Relaxed structures from a DFT study of Cr on Y's site in YOF (R-3m)

They can include metastable forms and reference structures, such as a clean host or a free molecule. Learned potentials proposed many of the starting structures, and made any amorphous part.

A periodic cell (CrF22O22Y21, charge -3, net moment 4 μB), relaxed in HSE06 with forces of up to 0.17 eV/Å left:
66
Lattice="7.5924 -6.5752 0 -7.5924 -2.1917 6.2998 -1.8981 -7.6711 -6.2998" pbc="T T T"
F -0.006 -8.755 -5.603
Y 1.891 -9.844 -4.554
Y 3.822 -13.143 -4.533
Y -1.883 -9.883 -4.485
O 0.052 -10.974 -4.017
O 3.736 -10.944 -4.038
O -1.889 -7.713 -3.986
O 1.899 -7.668 -4.005
O 0.023 -13.152 -2.279
O -1.899 -10.134 -2.33
O 1.924 -9.866 -2.312
O -5.728 -9.811 -2.295
O -3.856 -6.593 -2.274
O 0.074 -6.601 -2.271
O 5.679 -9.793 -2.237
Cr -1.893 -6.894 -2.191
Y -3.815 -10.967 -1.763
Y 3.834 -10.98 -1.785
Y -0.02 -10.938 -1.706
Y -5.662 -7.689 -1.702
Y 1.896 -7.695 -1.719
Y 5.695 -7.644 -1.714
Y -0.059 -4.405 -1.749
F 1.912 -12.028 -0.666
F -7.591 -8.782 -0.673
F 3.785 -8.767 -0.657
F 1.897 -5.467 -0.673
F -0.003 -2.183 -0.667
F -5.713 -12.054 -0.633
F -1.889 -12.139 -0.608
F -3.947 -8.888 -0.602
F 0.161 -8.865 -0.604
F -1.9 -5.541 -0.628
F -3.783 -4.398 0.629
F -1.883 -14.292 0.673
F -3.777 -11.024 0.712
F -0.03 -11.007 0.714
F 5.698 -7.652 0.7
F -5.734 -7.639 0.7
F 1.932 -7.622 0.709
F -0.006 -4.4 0.699
F 3.809 -4.401 0.67
F -1.907 -7.684 0.857
Y -3.776 -8.802 1.709
Y -0.061 -8.755 1.704
Y -1.884 -12.135 1.797
Y 3.789 -8.823 1.775
Y -7.608 -8.726 1.777
Y -1.96 -5.475 1.795
Y 1.924 -5.483 1.753
Y -5.638 -5.436 1.779
O -1.883 -3.266 2.25
O -1.905 -9.906 2.323
O 1.818 -9.812 2.253
O -3.826 -6.66 2.288
O 0.028 -6.562 2.315
O 3.807 -6.575 2.309
O -7.529 -6.535 2.292
O -3.791 -8.767 4.023
O -0.004 -8.765 4.005
O -5.774 -5.511 4.046
O -1.839 -5.531 4.041
Y -3.822 -6.515 4.527
Y -5.66 -3.329 4.518
Y 0.035 -6.582 4.561
F -1.887 -7.667 5.628

A periodic cell (CrF22O22Y21, charge -2, net moment 5 μB), relaxed in HSE06:
66
Lattice="7.5924 -6.5752 0 -7.5924 -2.1917 6.2998 -1.8981 -7.6711 -6.2998" pbc="T T T"
F 0.089 -8.834 -5.654
Y -1.886 -9.862 -4.556
Y 1.928 -9.868 -4.558
Y 3.813 -13.167 -4.54
O -1.881 -7.673 -4.359
O 0.038 -10.958 -4.003
O 3.819 -10.977 -4.003
O 1.919 -7.68 -4.021
O 0.018 -13.146 -2.274
O -5.722 -9.879 -2.326
O -1.881 -9.937 -2.333
O 1.921 -9.869 -2.329
O 5.687 -9.842 -2.303
O 0.067 -6.551 -2.32
O -3.86 -6.534 -2.297
Cr -2.013 -7.734 -2.118
Y -3.77 -10.918 -1.762
Y 3.814 -10.991 -1.735
Y 0 -10.915 -1.741
Y -5.646 -7.675 -1.734
Y 1.856 -7.68 -1.749
Y 5.681 -7.672 -1.736
Y -0.036 -4.439 -1.727
F -5.652 -12.066 -0.72
F -1.901 -12.028 -0.713
F 1.892 -12.023 -0.661
F -7.586 -8.785 -0.686
F 3.761 -8.793 -0.697
F 1.909 -5.471 -0.673
F -0.02 -2.177 -0.682
F -3.99 -8.886 -0.567
F 0.173 -8.864 -0.585
F -1.9 -5.283 -0.581
F -1.875 -14.152 0.647
F -3.768 -11.018 0.722
F -0.033 -11.008 0.728
F 5.601 -7.71 0.652
F -5.739 -7.613 0.724
F 1.934 -7.628 0.725
F -3.855 -4.374 0.745
F 0.058 -4.37 0.725
F 3.807 -4.383 0.685
F -1.906 -7.656 0.861
Y -3.783 -8.751 1.737
Y 3.779 -8.77 1.741
Y -0.032 -8.741 1.726
Y -1.901 -5.493 1.731
Y -1.901 -12.057 1.753
Y -7.589 -8.768 1.76
Y -5.728 -5.471 1.769
Y 1.921 -5.468 1.772
O -1.905 -9.866 2.311
O 1.855 -9.855 2.302
O -7.612 -6.57 2.326
O -3.828 -6.557 2.321
O 0.029 -6.554 2.311
O 3.803 -6.579 2.306
O -1.911 -3.289 2.279
O -3.796 -8.758 4.019
O -0.017 -8.751 4.014
O -5.709 -5.472 4.028
O -1.887 -5.488 3.999
Y -3.798 -6.565 4.559
Y 0.012 -6.557 4.565
Y -5.711 -3.282 4.559
F -1.893 -7.661 5.624

A periodic cell (CrF22O22Y21, charge +3), relaxed in DD-RSH-CAM with forces of up to 0.14 eV/Å left:
66
Lattice="7.5924 -6.5752 0 -7.5924 -2.1917 6.2998 -1.8981 -7.6711 -6.2998" pbc="T T T"
F -0.054 -8.781 -5.574
Y 3.653 -13.081 -4.823
Y 1.867 -9.843 -4.495
O -1.928 -7.6 -4.168
O 2.043 -14.15 -3.869
O 3.788 -11.148 -3.903
O 1.792 -7.614 -3.923
O -0.081 -10.889 -3.821
Cr -1.904 -7.646 -2.507
O 5.694 -9.795 -2.356
O 2.015 -9.87 -2.308
O 0.038 -13.193 -2.216
O -1.897 -9.201 -2.202
O -0.541 -6.901 -2.155
O -3.244 -6.885 -2.096
Y 5.711 -7.627 -1.807
Y -3.967 -11.03 -1.664
Y 3.906 -10.873 -1.669
Y -5.714 -7.792 -1.675
Y 2.01 -7.761 -1.662
Y -0.048 -4.289 -1.685
Y 0.207 -11.018 -1.62
F -1.921 -11.747 -0.968
F 1.684 -5.608 -1.024
F 2.144 -12.148 -0.91
F -5.745 -12.029 -0.66
F -7.55 -8.808 -0.693
F 3.827 -8.795 -0.673
F -0.041 -2.193 -0.701
F -4.09 -9.012 -0.539
F 0.332 -8.979 -0.516
F -1.856 -5.114 -0.534
F -1.895 -14.147 0.574
F 0.035 -11.315 0.658
F 5.709 -7.657 0.682
F -5.762 -7.572 0.669
F 3.636 -4.399 0.665
F 0.205 -4.34 0.687
F -3.819 -11.14 0.835
F -1.918 -7.629 0.843
F 2.074 -7.501 0.754
F -3.838 -4.344 0.803
Y -7.469 -8.708 1.526
Y 0.004 -2.323 1.56
Y -3.736 -8.761 1.725
Y -0.034 -8.685 1.719
Y -1.945 -5.52 1.749
Y -1.894 -12.082 1.763
Y 3.797 -8.764 1.758
Y -5.704 -5.469 1.802
Y 1.903 -5.463 1.877
O -1.85 -9.887 2.238
O 1.831 -9.831 2.258
O -3.858 -6.593 2.313
O 0.012 -6.499 2.312
O -7.614 -6.759 2.439
O -1.779 -3.243 2.391
O -3.867 -2.231 3.942
O -3.771 -8.816 3.995
O -0.029 -8.696 4.016
O -1.989 -5.497 4.022
O -5.747 -5.429 4.007
Y -3.881 -6.601 4.509
Y -0.049 -6.52 4.52
Y -5.754 -3.266 4.495
F -1.973 -7.635 5.592

A periodic cell (CrF22O22Y21, charge +2, net moment 1 μB), relaxed in DD-RSH-CAM with forces of up to 0.21 eV/Å left:
66
Lattice="7.5924 -6.5752 0 -7.5924 -2.1917 6.2998 -1.8981 -7.6711 -6.2998" pbc="T T T"
F -0.025 -8.799 -5.581
Y 3.702 -13.113 -4.753
Y -1.889 -9.941 -4.665
Y 1.887 -9.853 -4.522
O -1.931 -7.611 -4.193
O 1.845 -7.623 -3.957
O 2.015 -14.16 -3.878
O 3.783 -11.119 -3.913
O -0.043 -10.924 -3.87
Cr -1.908 -7.648 -2.467
O 1.984 -9.86 -2.321
O 5.688 -9.809 -2.341
O -1.854 -9.322 -2.325
O -0.415 -6.894 -2.284
O 0.028 -13.18 -2.224
O -3.308 -6.861 -2.177
Y 5.697 -7.639 -1.779
Y -3.917 -10.986 -1.692
Y 0.142 -10.968 -1.658
Y 3.88 -10.891 -1.679
Y -5.714 -7.768 -1.67
Y 1.947 -7.738 -1.694
Y -0.055 -4.331 -1.679
F 2.107 -12.128 -0.892
F -1.921 -11.789 -0.939
F 1.714 -5.583 -0.945
F -5.712 -12.018 -0.677
F -7.556 -8.805 -0.667
F 3.788 -8.801 -0.689
F -0.042 -2.199 -0.686
F -1.875 -5.167 -0.554
F -4.066 -8.98 -0.547
F 0.317 -8.965 -0.507
F -1.886 -14.121 0.587
F 0.026 -11.268 0.661
F 5.665 -7.676 0.672
F -5.768 -7.577 0.69
F 3.673 -4.401 0.664
F 0.152 -4.341 0.716
F -3.794 -11.122 0.814
F -1.913 -7.635 0.829
F 2.047 -7.524 0.759
F -3.847 -4.349 0.791
Y -7.509 -8.735 1.611
Y -3.748 -8.763 1.729
Y -0.028 -8.693 1.73
Y -1.934 -5.506 1.748
Y -1.89 -12.077 1.765
Y 3.788 -8.763 1.751
Y -5.715 -5.473 1.804
Y 1.908 -5.464 1.856
O -1.855 -9.879 2.261
O 1.834 -9.838 2.28
O -3.848 -6.587 2.321
O 0.01 -6.514 2.32
O -7.604 -6.711 2.431
O -1.816 -3.257 2.371
O -3.863 -2.216 3.949
O -3.779 -8.797 4.009
O -0.031 -8.706 4.028
O -1.969 -5.491 4.023
O -5.74 -5.44 4.022
Y -3.862 -6.587 4.532
Y -0.036 -6.52 4.54
Y -5.748 -3.272 4.524
F -1.948 -7.64 5.623

A periodic cell (CrF22O22Y21, charge +1, net moment 2 μB), relaxed in DD-RSH-CAM:
66
Lattice="7.5924 -6.5752 0 -7.5924 -2.1917 6.2998 -1.8981 -7.6711 -6.2998" pbc="T T T"
F 0.003 -8.811 -5.617
Y 3.747 -13.139 -4.663
Y -1.894 -9.909 -4.644
Y 1.894 -9.857 -4.534
O -1.906 -7.642 -4.191
O 3.778 -11.069 -3.952
O 1.853 -7.629 -3.964
O 1.971 -14.183 -3.919
O -0.04 -10.925 -3.897
Cr -1.894 -7.669 -2.38
O 1.961 -9.869 -2.323
O 5.684 -9.832 -2.337
O -1.891 -9.42 -2.324
O -3.424 -6.794 -2.287
O -0.359 -6.813 -2.304
O 0.029 -13.16 -2.238
Y 5.687 -7.653 -1.762
Y 3.871 -10.956 -1.711
Y -3.867 -10.948 -1.716
Y 0.091 -10.937 -1.683
Y -5.661 -7.731 -1.698
Y 1.912 -7.73 -1.709
Y -0.058 -4.377 -1.695
F -1.917 -11.839 -0.87
F 1.747 -5.568 -0.88
F 2.055 -12.1 -0.84
F -5.68 -12.018 -0.697
F -7.551 -8.791 -0.674
F 3.776 -8.816 -0.701
F -0.043 -2.21 -0.69
F -4.037 -8.947 -0.553
F -1.887 -5.202 -0.559
F 0.268 -8.931 -0.531
F -1.873 -14.13 0.607
F 0.02 -11.184 0.684
F 5.65 -7.69 0.67
F -5.75 -7.587 0.702
F 0.118 -4.355 0.723
F 3.682 -4.385 0.67
F -3.793 -11.077 0.802
F -1.909 -7.645 0.814
F 2.012 -7.562 0.751
F -3.847 -4.36 0.785
Y -7.542 -8.745 1.645
Y -3.761 -8.757 1.737
Y 3.784 -8.766 1.744
Y -0.028 -8.714 1.735
Y -1.919 -5.504 1.749
Y -1.895 -12.068 1.759
Y -5.712 -5.477 1.8
Y 1.906 -5.466 1.832
O -1.868 -9.876 2.281
O 1.844 -9.843 2.292
O -3.833 -6.582 2.33
O 0.015 -6.536 2.323
O -1.834 -3.268 2.349
O -7.597 -6.673 2.402
O -3.787 -8.79 4.019
O -0.027 -8.725 4.033
O -5.729 -5.454 4.028
O -1.936 -5.485 4.022
O -3.839 -2.204 3.954
Y -5.73 -3.275 4.537
Y -3.835 -6.578 4.55
Y -0.016 -6.535 4.551
F -1.93 -7.646 5.647

A periodic cell (CrF22O22Y21, net moment 3 μB), relaxed in DD-RSH-CAM with forces of up to 0.11 eV/Å left:
66
Lattice="7.5924 -6.5752 0 -7.5924 -2.1917 6.2998 -1.8981 -7.6711 -6.2998" pbc="T T T"
F -0.018 -8.777 -5.599
Y 3.749 -13.143 -4.605
Y -1.894 -9.865 -4.588
Y 1.904 -9.86 -4.551
O -1.914 -7.61 -4.094
O 3.787 -11.026 -3.976
O -0.03 -10.932 -3.954
O 1.896 -7.655 -4.005
O 0.012 -13.142 -2.27
O -5.722 -9.867 -2.337
O 1.936 -9.872 -2.328
O 5.687 -9.857 -2.317
O -1.869 -9.558 -2.308
O -0.142 -6.771 -2.307
O -3.661 -6.71 -2.302
Cr -1.9 -7.628 -2.224
Y 5.684 -7.666 -1.752
Y 3.835 -10.995 -1.725
Y -3.813 -10.906 -1.731
Y 0.02 -10.897 -1.715
Y -5.66 -7.692 -1.72
Y 1.881 -7.711 -1.726
Y -0.039 -4.421 -1.709
F -1.913 -11.921 -0.809
F 1.817 -5.518 -0.768
F 1.973 -12.052 -0.744
F -5.692 -12.017 -0.695
F -7.57 -8.786 -0.682
F 3.792 -8.803 -0.692
F -0.023 -2.206 -0.691
F -3.995 -8.905 -0.577
F -1.888 -5.348 -0.646
F 0.242 -8.923 -0.54
F -1.879 -14.166 0.634
F -0.01 -11.11 0.723
F -1.897 -7.668 0.74
F 5.68 -7.67 0.687
F -5.742 -7.607 0.712
F 1.969 -7.603 0.741
F 0.041 -4.368 0.723
F 3.729 -4.37 0.679
F -3.779 -11.05 0.762
F -3.806 -4.371 0.755
Y -7.55 -8.762 1.699
Y -3.767 -8.758 1.727
Y 3.783 -8.763 1.74
Y -0.026 -8.74 1.727
Y -1.906 -5.496 1.734
Y -1.896 -12.072 1.759
Y -5.71 -5.483 1.771
Y 1.896 -5.468 1.788
O -1.887 -9.875 2.297
O 1.865 -9.857 2.292
O -3.811 -6.579 2.31
O 0.006 -6.559 2.311
O 3.817 -6.544 2.326
O -1.851 -3.264 2.329
O -7.595 -6.648 2.372
O -3.794 -8.774 4.014
O -0.018 -8.747 4.02
O -5.712 -5.474 4.014
O -1.914 -5.472 4.007
Y -3.807 -6.573 4.548
Y -5.715 -3.283 4.542
Y -0.005 -6.55 4.554
F -1.916 -7.651 5.637

A periodic cell (CrF22O22Y21, charge -1, net moment 4 μB), relaxed in DD-RSH-CAM with forces of up to 0.10 eV/Å left:
66
Lattice="7.5924 -6.5752 0 -7.5924 -2.1917 6.2998 -1.8981 -7.6711 -6.2998" pbc="T T T"
F -0.006 -8.759 -5.611
Y 3.787 -13.136 -4.579
Y -1.889 -9.89 -4.583
Y 1.923 -9.86 -4.552
O 3.821 -10.958 -4.016
O 0.021 -10.937 -3.999
O -1.927 -7.697 -4.012
O 1.929 -7.702 -4.019
O 0.006 -13.13 -2.287
O -5.686 -9.862 -2.291
O -1.901 -9.917 -2.317
O 1.93 -9.879 -2.315
O 5.696 -9.85 -2.32
O -3.828 -6.548 -2.314
O 0.178 -6.486 -2.339
Cr -2.416 -7.975 -2.095
Y -3.801 -10.995 -1.759
Y 5.69 -7.677 -1.751
Y 3.832 -10.969 -1.731
Y 0.018 -10.911 -1.73
Y -5.718 -7.651 -1.735
Y 1.88 -7.672 -1.734
Y -0.013 -4.421 -1.735
F -5.699 -12.06 -0.697
F -1.911 -12.074 -0.695
F 1.896 -12.059 -0.677
F -7.593 -8.761 -0.723
F 3.814 -8.776 -0.679
F -3.756 -8.735 -0.697
F -0.011 -2.171 -0.678
F 0.166 -8.853 -0.611
F 1.952 -5.449 -0.641
F -1.896 -5.285 -0.599
F -1.894 -14.272 0.69
F -3.789 -10.951 0.655
F -0.015 -10.99 0.703
F -5.694 -7.687 0.689
F 5.676 -7.665 0.684
F 1.939 -7.636 0.723
F -3.854 -4.37 0.725
F 0.056 -4.365 0.718
F 3.823 -4.372 0.707
F -1.896 -7.658 0.868
Y -1.887 -12.052 1.736
Y -3.778 -8.755 1.742
Y 3.793 -8.763 1.745
Y -0.022 -8.741 1.713
Y -1.908 -5.506 1.71
Y -7.584 -8.776 1.811
Y -5.716 -5.467 1.755
Y 1.911 -5.464 1.754
O -1.9 -9.879 2.298
O 1.882 -9.844 2.309
O -7.608 -6.562 2.284
O -3.833 -6.56 2.31
O 0.027 -6.551 2.309
O 3.798 -6.569 2.311
O -1.905 -3.299 2.28
O -3.786 -8.761 3.998
O -0.016 -8.757 4.002
O -5.709 -5.465 4.01
O -1.907 -5.491 3.997
Y -3.817 -6.578 4.551
Y 0.004 -6.57 4.553
Y -5.711 -3.277 4.554
F -1.904 -7.661 5.611

A periodic cell (CrF22O22Y21, charge -2, net moment 3 μB), relaxed in DD-RSH-CAM with forces of up to 0.11 eV/Å left:
66
Lattice="7.5924 -6.5752 0 -7.5924 -2.1917 6.2998 -1.8981 -7.6711 -6.2998" pbc="T T T"
F -0.004 -8.758 -5.618
Y 1.924 -9.873 -4.558
Y 3.79 -13.19 -4.538
Y -1.94 -9.854 -4.54
O 3.822 -10.963 -4.009
O 0.021 -10.925 -3.995
O -1.858 -7.654 -4.009
O 1.944 -7.713 -4.021
O -0.002 -13.13 -2.286
O -5.77 -9.907 -2.266
O -1.859 -9.94 -2.29
O 1.939 -9.877 -2.314
O 5.699 -9.846 -2.323
O -3.826 -6.507 -2.286
O 0.244 -6.45 -2.345
Cr -2.542 -8.05 -2.169
Y -3.809 -10.936 -1.797
Y -5.679 -7.686 -1.776
Y 5.692 -7.673 -1.761
Y 3.835 -10.96 -1.723
Y 0.031 -10.925 -1.729
Y 1.892 -7.675 -1.724
Y -0.006 -4.412 -1.732
F -5.703 -12.069 -0.692
F -1.908 -12.078 -0.687
F 1.889 -12.062 -0.671
F -7.604 -8.754 -0.712
F 3.823 -8.766 -0.676
F -3.77 -8.749 -0.656
F -0.021 -2.17 -0.681
F 0.187 -8.853 -0.609
F 1.973 -5.437 -0.628
F -1.881 -5.273 -0.596
F 5.686 -7.658 0.637
F -1.896 -14.266 0.687
F -3.787 -10.958 0.655
F -0.019 -10.986 0.701
F -5.686 -7.687 0.695
F 1.933 -7.637 0.715
F -3.866 -4.377 0.712
F 0.063 -4.354 0.708
F 3.832 -4.359 0.707
F -1.895 -7.675 0.875
Y -1.899 -12.063 1.726
Y -3.777 -8.761 1.745
Y -0.007 -8.744 1.706
Y -5.712 -5.458 1.746
Y -1.91 -5.526 1.708
Y -7.561 -8.766 1.806
Y 3.841 -8.729 1.784
Y 1.888 -5.439 1.751
O -1.913 -3.38 2.247
O -1.9 -9.884 2.293
O 1.873 -9.849 2.305
O -3.836 -6.565 2.313
O 0.024 -6.556 2.308
O -7.609 -6.548 2.278
O 3.728 -6.526 2.281
O -3.78 -8.759 4.001
O -0.024 -8.752 3.999
O -5.708 -5.47 4.01
O -1.906 -5.493 3.999
Y -3.803 -6.567 4.563
Y 0.004 -6.556 4.562
Y -5.735 -3.287 4.564
F -1.905 -7.663 5.614

A periodic cell (CrF22O22Y21, charge -3, net moment 4 μB), relaxed in DD-RSH-CAM:
66
Lattice="7.5924 -6.5752 0 -7.5924 -2.1917 6.2998 -1.8981 -7.6711 -6.2998" pbc="T T T"
F 0.089 -8.856 -5.675
Y 1.902 -9.851 -4.559
Y 3.879 -13.148 -4.514
Y -1.882 -9.926 -4.533
O -1.887 -7.789 -4.332
O 0.063 -10.981 -3.991
O 3.726 -10.956 -4.043
O 1.912 -7.668 -4.012
O -1.883 -10.036 -2.351
O 0.008 -13.165 -2.272
O -5.725 -9.897 -2.313
O 1.918 -9.872 -2.329
O 5.68 -9.744 -2.3
O -3.881 -6.637 -2.252
O 0.1 -6.636 -2.26
Cr -1.891 -7.04 -2.15
Y 3.881 -11.024 -1.793
Y -0.11 -4.453 -1.771
Y -3.753 -10.933 -1.731
Y 0.002 -10.929 -1.728
Y -5.678 -7.709 -1.711
Y 1.901 -7.722 -1.734
Y 5.685 -7.649 -1.723
F -5.646 -12.085 -0.71
F -1.901 -12.072 -0.68
F 1.9 -12.038 -0.673
F -7.595 -8.796 -0.671
F 3.755 -8.816 -0.683
F 1.91 -5.483 -0.686
F -0.022 -2.201 -0.683
F -3.985 -8.911 -0.579
F 0.2 -8.898 -0.562
F -1.911 -5.076 -0.42
F -1.869 -14.195 0.611
F 5.583 -7.725 0.648
F -3.765 -11.017 0.728
F -0.035 -11.022 0.731
F -5.723 -7.627 0.712
F 1.946 -7.628 0.731
F 3.787 -4.412 0.671
F -3.896 -4.371 0.792
F 0.105 -4.394 0.764
F -1.909 -7.633 0.855
Y -3.787 -8.771 1.729
Y -0.047 -8.764 1.725
Y 3.78 -8.774 1.747
Y -1.9 -12.145 1.799
Y -7.662 -8.738 1.79
Y -5.7 -5.462 1.761
Y -1.905 -5.501 1.784
Y 1.939 -5.482 1.768
O -1.906 -9.852 2.301
O 1.84 -9.843 2.314
O -3.818 -6.577 2.337
O 0.026 -6.574 2.32
O 3.811 -6.589 2.325
O -7.523 -6.542 2.301
O -1.933 -3.306 2.299
O -3.792 -8.767 4.026
O -0.013 -8.757 4.027
O -5.692 -5.465 4.025
O -1.889 -5.503 4.025
Y -3.824 -6.578 4.58
Y 0.011 -6.566 4.562
Y -5.716 -3.303 4.571
F -1.888 -7.66 5.638

A periodic cell (CrF22O22Y21, charge -3, net moment 4 μB), relaxed in DD-RSH-CAM with forces of up to 0.11 eV/Å left:
66
Lattice="7.5924 -6.5752 0 -7.5924 -2.1917 6.2998 -1.8981 -7.6711 -6.2998" pbc="T T T"
F -0.001 -8.755 -5.604
Y 1.889 -9.844 -4.555
Y 3.821 -13.14 -4.539
Y -1.878 -9.885 -4.489
O 0.054 -10.975 -4.02
O 3.728 -10.942 -4.037
O -1.891 -7.717 -3.994
O 1.899 -7.666 -4.004
O 0.021 -13.15 -2.279
O -1.9 -10.157 -2.335
O 1.922 -9.858 -2.313
O -5.723 -9.804 -2.296
O -3.863 -6.586 -2.278
O 0.084 -6.592 -2.276
O 5.678 -9.786 -2.233
Cr -1.892 -6.94 -2.154
Y -3.823 -10.977 -1.767
Y 3.823 -10.974 -1.788
Y -0.055 -4.402 -1.75
Y -0.014 -10.947 -1.708
Y -5.67 -7.682 -1.708
Y 1.899 -7.691 -1.718
Y 5.694 -7.636 -1.718
F 1.911 -12.028 -0.666
F -7.591 -8.779 -0.675
F 3.784 -8.764 -0.657
F 1.9 -5.465 -0.673
F -0.001 -2.179 -0.672
F -5.716 -12.057 -0.631
F -1.886 -12.148 -0.606
F -3.965 -8.896 -0.592
F 0.175 -8.874 -0.594
F -1.899 -5.537 -0.632
F -3.781 -4.396 0.625
F -1.882 -14.294 0.665
F -3.783 -11.022 0.714
F -0.033 -11.003 0.713
F 5.697 -7.651 0.696
F -5.737 -7.641 0.698
F 1.933 -7.618 0.709
F -0.005 -4.397 0.698
F 3.806 -4.402 0.666
F -1.907 -7.684 0.886
Y -3.775 -8.803 1.72
Y -0.057 -8.75 1.716
Y -1.886 -12.14 1.795
Y 3.783 -8.82 1.778
Y -7.611 -8.724 1.773
Y -1.962 -5.476 1.801
Y 1.925 -5.488 1.755
Y -5.636 -5.433 1.777
O -1.883 -3.259 2.245
O -1.903 -9.908 2.322
O 1.817 -9.815 2.254
O -3.833 -6.66 2.287
O 0.03 -6.557 2.312
O 3.813 -6.572 2.306
O -7.522 -6.53 2.292
O -3.794 -8.768 4.025
O -0.003 -8.767 4.009
O -5.775 -5.508 4.047
O -1.838 -5.532 4.039
Y -3.817 -6.516 4.521
Y -5.654 -3.322 4.512
Y 0.036 -6.585 4.554
F -1.884 -7.669 5.628

A periodic cell (CrF22O22Y21, charge -2, net moment 5 μB), relaxed in DD-RSH-CAM with forces of up to 0.13 eV/Å left:
66
Lattice="7.5924 -6.5752 0 -7.5924 -2.1917 6.2998 -1.8981 -7.6711 -6.2998" pbc="T T T"
F 0.085 -8.832 -5.654
Y -1.885 -9.869 -4.557
Y 1.928 -9.867 -4.564
Y 3.809 -13.165 -4.542
O -1.886 -7.676 -4.313
O 0.044 -10.96 -4.006
O 3.821 -10.974 -4.008
O 1.926 -7.684 -4.026
O 0.016 -13.147 -2.28
O -1.889 -9.975 -2.348
O -5.721 -9.879 -2.331
O 1.921 -9.869 -2.336
O 5.685 -9.843 -2.31
O -3.894 -6.524 -2.314
O 0.119 -6.519 -2.332
Cr -1.98 -7.72 -2.027
Y -3.776 -10.931 -1.765
Y 1.868 -7.679 -1.751
Y 3.808 -10.989 -1.741
Y -0.001 -10.921 -1.746
Y -5.658 -7.674 -1.738
Y 5.683 -7.674 -1.734
Y -0.029 -4.426 -1.729
F -5.655 -12.071 -0.724
F -1.902 -12.039 -0.711
F 1.884 -12.022 -0.659
F -7.59 -8.786 -0.688
F 3.763 -8.793 -0.701
F 1.92 -5.463 -0.666
F -0.019 -2.173 -0.683
F -3.996 -8.888 -0.575
F 0.191 -8.875 -0.583
F -1.899 -5.262 -0.577
F -1.876 -14.16 0.65
F -3.766 -11.019 0.718
F -0.038 -11.005 0.728
F 5.602 -7.709 0.653
F -5.741 -7.614 0.723
F 1.934 -7.629 0.725
F -3.861 -4.374 0.743
F 0.059 -4.369 0.727
F 3.813 -4.382 0.688
F -1.906 -7.655 0.894
Y -1.901 -12.057 1.747
Y -3.784 -8.752 1.733
Y 3.778 -8.772 1.734
Y -0.032 -8.741 1.727
Y -1.905 -5.493 1.73
Y -7.588 -8.766 1.762
Y -5.73 -5.47 1.761
Y 1.92 -5.471 1.764
O -1.906 -9.868 2.312
O 1.852 -9.854 2.305
O -7.615 -6.563 2.321
O -3.835 -6.557 2.321
O 0.031 -6.552 2.313
O 3.799 -6.585 2.301
O -1.918 -3.293 2.276
O -3.794 -8.76 4.012
O -0.017 -8.751 4.009
O -5.71 -5.467 4.022
O -1.892 -5.491 3.994
Y -3.803 -6.568 4.559
Y 0.009 -6.558 4.567
Y -5.709 -3.279 4.562
F -1.895 -7.662 5.62

A periodic cell (CrF22O22Y21, net moment 3 μB), relaxed in HSE06:
66
Lattice="7.5924 -6.5752 0 -7.5924 -2.1917 6.2998 -1.8981 -7.6711 -6.2998" pbc="T T T"
F -0.008 -8.78 -5.614
Y 3.775 -13.13 -4.594
Y -1.882 -9.914 -4.595
Y 1.9 -9.858 -4.55
O -1.935 -7.706 -4.074
O 3.784 -10.991 -4.009
O 0.006 -10.946 -3.968
O 1.862 -7.641 -3.978
O 1.955 -14.207 -3.941
O 0.018 -13.151 -2.269
O -5.702 -9.868 -2.318
O 1.93 -9.872 -2.321
O 5.685 -9.84 -2.337
O -1.844 -9.697 -2.303
O -0.27 -6.715 -2.291
O -3.562 -6.617 -2.293
Cr -1.935 -7.712 -2.198
Y 5.679 -7.664 -1.754
Y 3.847 -10.971 -1.731
Y -3.792 -10.93 -1.739
Y 0.026 -10.92 -1.723
Y -5.642 -7.684 -1.714
Y 1.863 -7.708 -1.731
Y -0.065 -4.419 -1.721
F 1.978 -12.081 -0.754
F 1.802 -5.545 -0.793
F -5.684 -12.035 -0.691
F -1.914 -11.99 -0.734
F -7.566 -8.777 -0.685
F -3.895 -8.829 -0.655
F 3.772 -8.786 -0.7
F -0.028 -2.212 -0.685
F 0.202 -8.87 -0.575
F -1.892 -5.223 -0.561
F -1.882 -14.234 0.673
F 0.008 -11.065 0.708
F -3.804 -10.983 0.738
F -1.897 -7.652 0.71
F 5.658 -7.676 0.667
F -5.721 -7.642 0.71
F 0.097 -4.375 0.726
F 3.737 -4.4 0.667
F 1.98 -7.605 0.75
F -3.857 -4.358 0.75
Y -1.897 -12.057 1.744
Y -7.591 -8.768 1.719
Y -3.773 -8.752 1.723
Y -0.023 -8.741 1.726
Y -1.905 -5.502 1.732
Y 3.794 -8.767 1.751
Y -5.709 -5.478 1.775
Y 1.911 -5.478 1.789
O -1.89 -9.863 2.282
O 1.866 -9.85 2.301
O -7.597 -6.635 2.346
O -3.81 -6.572 2.306
O 0.009 -6.559 2.311
O -1.86 -3.277 2.313
O -3.798 -8.774 4.006
O -0.019 -8.756 4.027
O -5.716 -5.479 4.015
O -1.908 -5.474 4.014
Y -3.812 -6.572 4.549
Y 0.001 -6.563 4.55
Y -5.711 -3.288 4.542
F -1.908 -7.651 5.627
